formula, symmetry, case, functional, remark, result, expt.
YGaO3, R32, -, r²SCAN, without LO-TO splitting, highest phonon wavenumber at q = 0 (without LO–TO splitting) 650 cm-1, -
Sr2MgIrO6, Fm-3m, "+2% biaxial strain in the (111) plane, other dimensions held", PET-OMat-S (machine-learned potential), -, strain-induced change in total energy 8.767 meV atom⁻¹; average in-plane stress (tensile positive) 5.324 GPa, -
Pb₂SbVO₆, Amm2, -, LAK, -, magnetic moment 0.17 μ_B/atom, -
AuCuSnSb, P3m1, -, PET-MAD-S 1.6 (machine-learned potential), without LO-TO splitting, highest phonon wavenumber at q = 0 (without LO–TO splitting) 195 cm-1, -
AlScO₃, R3m, +2% uniaxial strain along [11-20], LDA, doubtful, conduction-band effective mass 1.47 m₀, -
HfMn2, P63/mmc, -, PBE, -, average DOS within approximately ±0.4 eV of the Fermi level 1.258 states/eV per atom, -
RbGeI3, P21/m, -, PBE, -, unit cell dimension a 6.853 Å; b-axis length 8.452 Å; cell length c 8.512 Å; mass per unit volume 3.864 g/cc; average nearest-neighbor distance 2.968 Å; β (conventional cell) 110.1 deg, -
TaNb4VN6, P-6, +1% uniaxial strain along [1-100], LDA, -, average DOS within approximately ±0.4 eV of the Fermi level 0.232 states/eV per atom, -
ordered Ga₁.₅Al₀.₅O₃, R3, -, HSE06@PBE, -, calculated bandgap 4.66 eV, "Ga1.5Al0.5O3 (alloy, monoclinic beta, C2/m): band gap = 5.15 eV (film, XPS energy loss onset)"
LiInO, P4/mmm, at 7.5 GPa, PBEsol, -, ΔV/V -8.102 %, -
ordered GaP₀.₂₅As₀.₇₅, Pc, "+3% biaxial strain in the (010) plane, other dimensions held", PW91, -, calculated bandgap 0.00 eV, "GaP0.25As0.75 (alloy, F-43m): band gap = 1.72 eV (film, photoluminescence)"
Mg2CuO3, Immm, -, MACE-MPA-0 (machine-learned potential), -, average volume per atom 9.6 Å³/atom, -
GaScO₃, R3c, -, vdW-DF-C09, -, conduction-band effective mass 0.48 m₀, -
ordered W₀.₂₅Mo₀.₇₅N, P3̄m1, -, PBE, doubtful: it includes the strain energy of another functional's geometry, formation energy per atom -0.37 eV atom⁻¹, -
ZrNCl, -, "two-dimensional structure, +0.75% uniaxial strain in its plane, at right angles to a shortest lattice vector", LDA, -, ionisation energy 6.94 eV, -
SnIn₄Mn₁₁, P2/m, -, PBE, -, maximum local spin moment 3.300 μB, -